Sc3SeS2 [Cmcm] by PBEsol -> longitudinal speed of sound in a polycrystal 6.577 km/s, transverse speed of sound in a polycrystal 3.800 km/s, elastic Debye temperature 477.6 K
yttrium gallium silicide (Y4Ga3Si) [Cm] by HSE06 -> longitudinal speed of sound in a polycrystal 5.378 km/s, transverse speed of sound in a polycrystal 3.289 km/s, elastic Debye temperature 377.8 K
Sr2AgAs [Fm-3m] by PET-MAD-S 1.6 (machine-learned potential) -> longitudinal speed of sound in a polycrystal 3.574 km/s, transverse speed of sound in a polycrystal 2.044 km/s, elastic Debye temperature 222.1 K
intermetallic BaPtAu4 [Cmmm] by PBEsol -> longitudinal speed of sound in a polycrystal 3.456 km/s, transverse speed of sound in a polycrystal 1.732 km/s, elastic Debye temperature 210.2 K
HfZrTi2Ge2Si6 [C2] by PBEsol -> longitudinal speed of sound in a polycrystal 6.784 km/s, transverse speed of sound in a polycrystal 4.158 km/s, elastic Debye temperature 550.1 K
intermetallic V6PtCd [Pm-3] by MACE-MPA-0 (machine-learned potential) -> longitudinal speed of sound in a polycrystal 5.042 km/s, transverse speed of sound in a polycrystal 2.408 km/s, elastic Debye temperature 330.0 K
titanium platinum tin silicide (Ti4Pt4SnSi3) [P-43m] by PBEsol -> longitudinal speed of sound in a polycrystal 5.327 km/s, transverse speed of sound in a polycrystal 2.745 km/s, elastic Debye temperature 353.9 K
intermetallic AlLaAgIn [F-43m] by PBEsol -> longitudinal speed of sound in a polycrystal 3.254 km/s, transverse speed of sound in a polycrystal 0.828 km/s, elastic Debye temperature 99.27 K
Sc4Sb3Se [Pm-3m] by SevenNet-l3i5 (machine-learned potential) -> longitudinal speed of sound in a polycrystal 4.445 km/s, transverse speed of sound in a polycrystal 2.440 km/s, elastic Debye temperature 279.5 K
vanadium ruthenium arsenide (VRuAs) [F-43m] by PET-OMAD-S (machine-learned potential) -> longitudinal speed of sound in a polycrystal 5.561 km/s, transverse speed of sound in a polycrystal 2.510 km/s, elastic Debye temperature 337.2 K
Cs2RbK3TeS2Se3 [P1] by PBEsol -> longitudinal speed of sound in a polycrystal 2.727 km/s, transverse speed of sound in a polycrystal 1.450 km/s, elastic Debye temperature 144.2 K
VMoSi3Ge [Cm] by PBEsol -> longitudinal speed of sound in a polycrystal 7.911 km/s, transverse speed of sound in a polycrystal 4.927 km/s, elastic Debye temperature 681.9 K
scandium bismuth vanadium oxide (ScBiV2O8) [I-4m2] by r2SCAN -> longitudinal speed of sound in a polycrystal 6.299 km/s, transverse speed of sound in a polycrystal 3.045 km/s, elastic Debye temperature 432.3 K
Ag2Al2TeSe3 [Pm] by PBEsol -> longitudinal speed of sound in a polycrystal 3.694 km/s, transverse speed of sound in a polycrystal 1.753 km/s, elastic Debye temperature 198.7 K
silver indium telluride (AgInTe2) [R3m] by LDA -> longitudinal speed of sound in a polycrystal 3.195 km/s, transverse speed of sound in a polycrystal 1.319 km/s, elastic Debye temperature 139.1 K [measured: AgInTe2 (I-42d): longitudinal speed of sound = 3.12 km/s (at room temperature, by ultrasonic pulse-echo, on a polycrystal), transverse speed of sound = 1.5 km/s (at room temperature, by ultrasonic pulse-echo, on a polycrystal), Debye temperature = 156 K (calorimetric, low-temperature heat capacity)]
hafnium ruthenium boride (HfRu3B) [Pm-3m] by MACE-MPA-0 (machine-learned potential) -> longitudinal speed of sound in a polycrystal 6.001 km/s, transverse speed of sound in a polycrystal 3.408 km/s, elastic Debye temperature 468.8 K